Calculations on ordered AlAs0.875Sb0.125 (space group Pm) with LDA yield an orientationally averaged effective hole mass (harmonic average) of 0.277 m_0.

Calculations on WReS2Te2 (space group P-6m2) with PBE (remark: doubtful: it includes the strain energy of another functional's geometry) yield a formation energy of -0.08 eV/atom.

With PBEsol, we obtain for Cu9InSn2 (space group P2) (on the lattice of Au9InSn2) a calculated band gap of 0.00 eV.

With r2SCAN, we obtain for AgTl4MnF9 (space group Pmc2_1) a maximum spin magnetic moment on a single atom of 2.830 Bohr magnetons.

Calculations on Na3Ag2Cl5 (space group C2/m) (uniaxially strained by +1.5% along [001]) with AM05 yield a calculated band gap of 2.60 eV.

With PET-OMat-S+D3(BJ) (machine-learned potential), we obtain for Rb2AgInCl6 double perovskite (-1.5% biaxial strain in (001), no Poisson relaxation) a strain energy of 2.924 meV/atom and a mean in-plane normal stress in the tension-positive convention of -1.190 GPa.

With PBEsol, we obtain for ordered Ge1.5Si1.5N4 (space group R3) (-3% (0001) biaxial strain) a CBM effective mass of 0.39 m_0.

Calculations on BaPbTi2O6 (space group Amm2) with SCAN (remark: doubtful) yield an orientationally averaged effective hole mass (harmonic average) of 1.352 m_0.

With PBE, we obtain for Ti3PdSi4 (space group Pm) an electronic density of states near the Fermi level (within about 0.2 eV) of 0.674 states/eV per atom.

With LDA, we obtain for MnFe2Ni (space group P4/mmm) (uniaxially strained by -2% along [001]) (remark: doubtful) a calculated band gap of 0.00 eV.

With r2SCAN, we obtain for SrNi2Ag3 (space group P6/mmm) (+1% (0001) biaxial strain) a calculated band gap of 0.00 eV.

Calculations on ordered GaP0.5As0.5 (space group R3m) (R3m configuration, 12% heteroatomic pairs) with PET-MAD-S 1.6 (machine-learned potential) yield a total energy with respect to the R3m configuration with 25% unlike-atom pairs of -0.925 meV/atom.

Calculations on TiWO5 (space group I4mm) with r2SCAN (remark: doubtful) yield an orientationally averaged effective hole mass (harmonic average) of 1.452 m_0.

Calculations on B2 CoGa (space group Pm-3m) (-1.5% (001) biaxial strain) with LAK yield a calculated band gap of 0.00 eV.

Calculations on TcN (space group P63/mmc) with TPSS yield an electronic density of states near the Fermi level (within about 0.2 eV) of 0.653 states/eV per atom and a mean Fermi velocity ⟨vF⟩ of 5.376 10⁵ m/s.

With PBEsol, we obtain for CdZn3S3Te (space group Pmm2) (on the lattice of CdSn3S3Te) an average nearest-neighbor distance of 2.479 Å and a Zn-site bond length averaged over the 6 nearest neighbours of 2.949 Å.

With PBEsol, we obtain for Ta3Ir2Co6Al (space group Cm) (pressurized to 6 GPa) a unit-cell parameter a of 8.091 Å, a b of 4.917 Å, a lattice parameter c of 8.146 Å, a mass per unit volume of 14.28 g/cm^3, an average nearest-neighbor distance of 2.389 Å and a shortest Ta–X distance (X in the first shell) of 2.465 Å.

With MACE-MPA-0 (machine-learned potential), we obtain for ordered HgS0.5Se0.5 (space group P3m1) an elastic stiffness constant C44 of 10.98 GPa, an isotropic Poisson ratio (VRH) of 0.362, a polycrystalline P-wave velocity of 2.858 km/s, a transverse acoustic velocity vT in polycrystalline form of 1.327 km/s and an elastic Debye temperature θD of 144.7 K.

Calculations on ScSbSTe2 (space group R3m) with optB88-vdW yield a volume per atom of 28.5 A^3/atom.

With PBE+D4, we obtain for CuO (space group P4_2/mmc) (remark: without LO-TO splitting) a top zone-centre optical mode of 536 cm⁻¹. In experiments on CuO (monoclinic (tenorite), C2/c), the highest zone-centre phonon is 625 cm⁻¹ (powder, 300 K, Raman spectroscopy).

Calculations on Zn3P2O8 (space group C2/c) (+1.6% uniaxial strain along [010]) with PBE yield a strain energy of 0.618 meV/atom and a σ_uniaxial (tensile > 0) of 0.989 GPa.

Calculations on BaAl2HfO6 (space group R32) with PBE yield a lowest zone-centre optic mode frequency (negative when imaginary) of -233.8 cm⁻¹, a ⟨ε∞⟩ of 4.650, a polarization-averaged long-wavelength refractive index of 2.156 and a ne − no of 0.018.

With r2SCAN+D3(BJ)-ATM+SOC, we obtain for Li2ZrTeO6 (space group R3) (+0.8% (0001) biaxial strain) a strain energy of 0.977 meV/atom and a mean in-plane normal stress in the tension-positive convention of 1.820 GPa.

With PBEsol, we obtain for Ag2NiAl (space group P3m1) (at 2.5 GPa) (remark: doubtful) a mean Fermi velocity ⟨vF⟩ of 5.517 10⁵ m/s.

With PBE, we obtain for Nb6AsP5 (space group Cm) (+2% uniaxial strain along [001]) a volume per atom of 16.4 A^3/atom.

With PBEsol, we obtain for FeB (space group Pnma) (uniaxially strained by -4.5% along [100]) a unit-cell parameter a of 5.077 Å, a b of 3.055 Å, a lattice parameter c of 3.949 Å, a mass per unit volume of 7.228 g/cm^3, an average nearest-neighbor distance of 1.965 Å and a shortest Fe–X distance (X in the first shell) of 2.082 Å. Experimentally, FeB (Pnma) has a = 5.501, b = 2.948, c = 4.06 Å (powder X-ray diffraction, on the paper's own axes). Experimentally, unstrained FeB (Pnma) has a density of 6.75 g/cm³.

With HSEsol, we obtain for a two-dimensional crystal of TiSnF8 a calculated Eg^dir of 6.062 eV.

With HSE06@PBE, we obtain for CaSO4 (space group F-43m) (uniaxially strained by +0.5% along [001]) a calculated band gap of 6.68 eV.

Calculations on CsO3Cl (space group R3m) (-0.75% (11-20) biaxial strain) with PBE yield a static εr of 6.3.

With LDA, we obtain for Na2Ti2Sb2O (space group I4/mmm) (+3.6% biaxial strain in (110), no Poisson relaxation) an electronic density of states near the Fermi level (within about 0.2 eV) of 0.593 states/eV per atom and a maximum spin magnetic moment on a single atom of 0.000 Bohr magnetons.

With r2SCAN, we obtain for Nb2O5 (space group Pbam) an energy relative to the I4/mmm phase of -72.98 meV/atom.

With PET-OMat-S (machine-learned potential), we obtain for Sc2In3BN6 (space group Cm) (remark: without LO-TO splitting) a top zone-centre optical mode of 1169 cm⁻¹.